DFT results

tetragonal CuHg2AlSe4 [I-42m]
functional: HSE06 hybrid DFT
mean atomic volume: 25.5 Å3/atom

orthorhombic BaZnO2 [Cmcm]
functional: rSCAN
calculated bandgap: 2.80 eV

orthorhombic VRuCuAu [Pmmm]
functional: PET-OMat-S (machine-learned potential)
formation energy from the elements: 0.03 eV atom⁻¹

LaAu2ZnSi2 [P-3m1]
functional: r2SCAN meta-GGA
mean atomic volume: 19.2 Å3/atom

trigonal CaMn2P2 [P-3m1]
functional: MVS
total magnetic moment per atom: 1.04 μB per atom

tetragonal TiAlCu2 [P4/nmm]
functional: r2SCAN meta-GGA
formation energy from the elements: -0.22 eV atom⁻¹

ZnSe, under uniaxial strain of +2.25% in the [110] direction, other dimensions fixed
functional: DFT (PBEsol)
minimum optical phonon frequency ω_min at the Γ point (imaginary modes negative): 198.2 cm-1

tetragonal CsKTe [P4/nmm]
functional: DFT (PBEsol)
elastic constant C13: 10.76 GPa
elastic constant C33: 23.00 GPa
elastic constant C44: 5.42 GPa
Poisson's ratio (Voigt–Reuss–Hill average): 0.304
polycrystalline longitudinal sound velocity: 2.425 km s⁻¹
shear sound speed (polycrystalline): 1.286 km s⁻¹

rhombohedral BaMgS2O8 [R-3]
functional: DFT (PBEsol)
elastic constant C33: 66.09 GPa
elastic constant C44: 39.51 GPa
Poisson's ratio (Voigt–Reuss–Hill average): 0.239
polycrystalline longitudinal sound velocity: 5.117 km s⁻¹
shear sound speed (polycrystalline): 2.997 km s⁻¹
ΘD (elastic): 425.3 K

tetragonal ordered Sn0.125Ge0.875 [I-42m]
functional: HSE06 hybrid DFT
formation energy from the elements: 0.32 eV atom⁻¹

trigonal SrCl2 [P-3m1]
functional: rev-vdW-DF2
remark: doubtful: two programs disagree under rev-vdW-DF2
calculated bandgap: 4.94 eV
experiment: SrCl2 (Fm-3m): band gap 7.5 eV (Cl K and L2)

Ca2LaTaO6 [R-3]
functional: r2SCAN+SOC
mean atomic volume: 14.4 Å3/atom

zinc-blende BP [F-43m], -2.4% uniaxial strain along [001]
functional: optB88-vdW
remark: without LO-TO splitting
ω_max(Γ): 819 cm-1
experiment: unstrained BP (zinc blende, F-43m): highest zone-centre phonon 794 cm⁻¹ (300 K, Raman scattering)

trigonal Ga3NPAs [P3m1]
functional: DFT-LDA
density of states N(E) averaged over approximately EF ± 0.2 eV: 0.089 states/eV per atom

Ca2MgRh2 [Immm]
functional: DFT-LDA
calculated bandgap: 0.00 eV

Ca2MgTeS2 [C2/c]
functional: EV93
hole effective mass (harmonic mean over directions): 0.556 m₀